[PBEsol+SOC] C1 Ga1 Ta1 Ti1 (P-3m1, trigonal): density of states within about 0.2 eV of the Fermi level = 0.307 states/eV per atom
[mBEEF] half-Heusler MgCuSb: computed band gap = 0.0 eV
[PET-MAD-S 1.6 (machine-learned potential)] Ir3Zn (Cmmm): shear modulus (Hill average) = 119.9 GPa, Young's modulus (Hill average) = 309.6 GPa, Poisson's ratio (Hill average) = 0.291, longitudinal speed of sound in a polycrystal = 4.638 km/s, transverse speed of sound in a polycrystal = 2.517 km/s, elastic Debye temperature = 346.2 K
[rev-vdW-DF2] Au1 Ta2 Zn1 (Cmm2, orthorhombic): density of states within about 0.2 eV of the Fermi level = 0.595 states/eV per atom, mean Fermi velocity = 4.772 10⁵ m/s
[HSE06] Br4 Co1 F4 Ni3 (Cm, monoclinic) (remark: not the ground state): magnetic moment = 0.8 μB/atom
[MACE-MPA-0 (machine-learned potential)] Ba2 S3 Sr1 (P-3m1, trigonal): elastic constant C44 = 31.96 GPa, Poisson's ratio (Hill average) = 0.245, longitudinal speed of sound in a polycrystal = 4.484 km/s, transverse speed of sound in a polycrystal = 2.606 km/s, elastic Debye temperature = 271.8 K
[LDA (VWN)] Ti2Ru (I4/mmm): density of states within about 0.2 eV of the Fermi level = 1.028 states/eV per atom, mean Fermi velocity = 3.019 10⁵ m/s
[PET-OMAD-S (machine-learned potential)] C4 Ge1 Pb5 (Cm, monoclinic): volume = 20 Å³/atom
[PBEsol] Cl5 F1 K1 Na2 Pd1 (Cm, monoclinic): volume = 23 Å³/atom
[HSE06] Fe1 Nb2 Pt1 Sn2 (I-42d, tetragonal) (remark: without LO-TO splitting): highest zone-center phonon = 278 cm-1
[PBEsol] Na2Li2TiO4 (C2/m): lowest optical phonon at the zone centre (negative if imaginary) = -129.0 cm⁻¹, mean electronic relative permittivity = 3.732, long-wavelength refractive index (mean over directions) = 1.932
[HSE06] Ag2 Cu1 S4 Sb1 (I-42m, tetragonal): computed smallest direct gap = 0.950 eV
[r2SCAN] Br2 I2 In2 Pb1 (C2/m, monoclinic), +1.6% equibiaxial strain in (100): longest distance from Pb to its first shell of neighbours = 3.233 Å, strain normal to the (100) plane = -1.637 %
[evGW0@r2SCAN] Ag3 P1 S4 (I-42m, tetragonal): computed band gap = 2.2 eV [experimental value: Ag3 P1 S4 (Pmn21): band gap 2.43 eV (powder, diffuse reflectance)]
[mBEEF] N1 W1 (Pm-3m, cubic): volume = 11 Å³/atom [experimental value: N1 W1 (P-6m2): volume 10.23 Å³/atom (diffraction)]
[PBEsol] C3 Ta1 V2 (P4/nmm, tetragonal): lowest optical phonon at the zone centre (negative if imaginary) = 108.7 cm⁻¹
[PBEsol] Ti2Pt2GeSi (R3m): hole mass (harmonic mean over directions) = 0.716 m_e, shear modulus (Hill average) = 68.75 GPa, Young's modulus (Hill average) = 182.2 GPa, elastic constant C11 = 278.8 GPa, elastic constant C12 = 128.0 GPa
[HSE06] H6 Ru1 Sr2 (Fm-3m, cubic), +3% equibiaxial strain in (001), other strain components zero: computed band gap = 3.6 eV
[OFR2] Ge4 Mo1 Ti1 (Cmmm, orthorhombic): density of states within about 0.2 eV of the Fermi level = 0.413 states/eV per atom
[r2SCAN] In1 Mg1 Sc2 (Fm-3m, cubic): volume = 22 Å³/atom
[PBEsol+D3(BJ)] Ag1 Al1 Se2 (P3m1, trigonal), uniaxial [1-100] strain of +1.5%, laterally clamped: energy relative to the unstrained cell = 1.548 meV/atom, uniaxial stress, positive in tension = 1.674 GPa
[LDA] TaNiSi (F-43m), +2% biaxial strain in the (001) plane, other dimensions held: computed band gap = 0.0 eV
[HSE06] rutile (TiO2), under +1.8% shear between [110] and [001]: computed smallest direct gap = 3.394 eV [experimental value: unstrained TiO2 (rutile, P42/mnm): smallest direct gap 3.2 eV]
[rVV10] stibnite Sb2S3 (Pnma, orthorhombic): formation energy = -0.4 eV/atom [experimental value: formation enthalpy -36 kcal/mol (298 K)]
[HSE06] Al4NP2As (Pm): computed band gap = 0.5 eV
[WC] Mg4ZnSe5 (I-4m2): elastic constant C33 = 66.97 GPa, elastic constant C44 = 23.33 GPa, Poisson's ratio (Hill average) = 0.356, longitudinal speed of sound in a polycrystal = 4.584 km/s, transverse speed of sound in a polycrystal = 2.169 km/s, elastic Debye temperature = 246.1 K
[r2SCAN] Al1 Os6 Si1 (P4/mmm, tetragonal): computed band gap = 0.0 eV
[r2SCAN+D3(BJ)] CIN (R3m): volume = 26 Å³/atom
[sX-LDA] Cu1 Hf1 Zr2 (P4/mmm, tetragonal), -0.8% equibiaxial strain in (001): density of states within about 0.2 eV of the Fermi level = 0.687 states/eV per atom, mean Fermi velocity = 3.172 10⁵ m/s
[PBEsol] inverse Heusler Mn2RuSn (F-43m) (remark: doubtful): formation energy = 0.0 eV/atom
[MVS] ordered Mg0.5Cd0.5O (Pmmn, orthorhombic): computed band gap = 2.0 eV
[HISS] Co1 Zn1 Zr1 (Cmcm, orthorhombic), uniaxial [001] strain of +1.6%, laterally clamped: density of states within about 0.2 eV of the Fermi level = 0.393 states/eV per atom, energy relative to the unstrained cell = 2.916 meV/atom, uniaxial stress, positive in tension = 3.784 GPa